DFT-r2SCAN run on Ga5NP4 (space group Imm2) finished: mh* (harmonic average over directions) = 0.340 m0
TASK run on Sc2AlP3 (space group C222) finished: mh* (harmonic average over directions) = 1.918 m0
r2SCAN+D3(BJ) run on 1T-HfSe2 finished: mh* (harmonic average over directions) = 0.326 m0
rev-vdW-DF2 run on Ge4Bi2TaNbO12 (space group P1) finished: mh* (harmonic average over directions) = 0.788 m0
TASK run on pyrite PtN2 finished: mh* (harmonic average over directions) = 0.246 m0
rMS-RPBEl run on In2SnBr2I2 (space group C2/m) (remark: doubtful) finished: mh* (harmonic average over directions) = 0.662 m0
LDA+U run on MnAuO3 (space group P21/m) (remark: not the ground state) finished: mh* (harmonic average over directions) = 2.662 m0, largest atomic spin magnetic moment = 3.777 μ_B
DFT-r2SCAN run on Fr2Li2ZnHgSe4 (space group C222) finished: mh* (harmonic average over directions) = 0.510 m0, enthalpy of mixing ΔH_mix from the I-4m2 end members FrLiHgSe2 and FrLiZnSe2 = -6.684 meV per atom
r2SCAN+D3(BJ)-ATM run on W3Mo2S5Se5 (space group Cm), two-dimensional (2D) nanosheet, 1 layer finished: mh* (harmonic average over directions) = 0.477 m0
DFT-r2SCAN run on Al5P2As2Sb (space group Cm) finished: mh* (harmonic average over directions) = 0.362 m0
GLLB-SC run on 2H-WS2 (space group P63/mmc) finished: mh* (harmonic average over directions) = 0.693 m0; vs experiment: WS2 (single-layer 2H, P63/mmc): hole mass 0.45 m_e (monolayer, doped, 85 K, ARPES)
DFT-PBEsol run on HfZrSiGeO8 (space group I-4m2) finished: mh* (harmonic average over directions) = 2.747 m0, VRH shear modulus G = 96.17 GPa, Hill Young's modulus EH = 251.6 GPa, elastic modulus C11 = 391.6 GPa, elastic modulus C12 = 77.61 GPa, elastic modulus C13 = 146.9 GPa
DFT-r2SCAN run on MgTe (space group Cmc21) finished: mh* (harmonic average over directions) = 0.507 m0, VRH shear modulus G = 13.42 GPa, Hill Young's modulus EH = 36.00 GPa, ν (Hill average) = 0.342, longitudinal wave velocity of the polycrystalline aggregate = 3.862 km s⁻¹, transverse acoustic velocity vT in polycrystalline form = 1.894 km s⁻¹
DFT-r2SCAN run on ordered Sr0.75Ca0.25O (space group Pm-3m) finished: mh* (harmonic average over directions) = 0.907 m0, VRH shear modulus G = 63.84 GPa, Hill Young's modulus EH = 157.4 GPa, elastic modulus C11 = 194.0 GPa, elastic modulus C12 = 50.13 GPa, elastic modulus C44 = 58.94 GPa
GFN1-xTB (tight binding) run on B4AsP3 (space group P-43m) finished: mh* (harmonic average over directions) = 0.224 m0, VRH shear modulus G = 132.9 GPa, Hill Young's modulus EH = 311.7 GPa, maximum phonon frequency at Γ (simulation cell) = 760.9 cm⁻¹, enthalpy of mixing ΔH_mix from the F-43m end members BP and BAs = 16.47 meV per atom, ν (Hill average) = 0.173
DFT (LDA) run on Ta2WMoO11 (space group R3m), two-dimensional (2D) nanosheet, 1 layer (remark: doubtful) finished: mh* (harmonic average over directions) = 2.128 m0
DFT-PBEsol run on Na2AgPO4 (space group I-42m) finished: mh* (harmonic average over directions) = 1.740 m0, VRH shear modulus G = 21.37 GPa, Hill Young's modulus EH = 57.94 GPa, elastic modulus C11 = 94.62 GPa, elastic modulus C12 = 64.82 GPa
rev-vdW-DF2 run on PdGeS2Te (space group C2/m) finished: mh* (harmonic average over directions) = 0.634 m0
DFT-r2SCAN run on RbTl2ClBr2 (space group Cm) (remark: doubtful) finished: mh* (harmonic average over directions) = 0.903 m0
DFT-PBEsol run on NaLiMg4In2Se8 (space group Pm) (remark: doubtful) finished: mh* (harmonic average over directions) = 0.808 m0
optPBE-vdW run on NiO2 (space group P63mc) finished: mh* (harmonic average over directions) = 3.892 m0
TASK run on BaSrMgH6 (space group P3m1) finished: mh* (harmonic average over directions) = 1.085 m0, median optical excitation energy = 8.024 eV
DFT-r2SCAN run on ordered AlAs0.8P0.2 (space group I-4) finished: mh* (harmonic average over directions) = 0.287 m0
DFT-PBEsol run on antifluorite K2Po (remark: doubtful) finished: mh* (harmonic average over directions) = 2.069 m0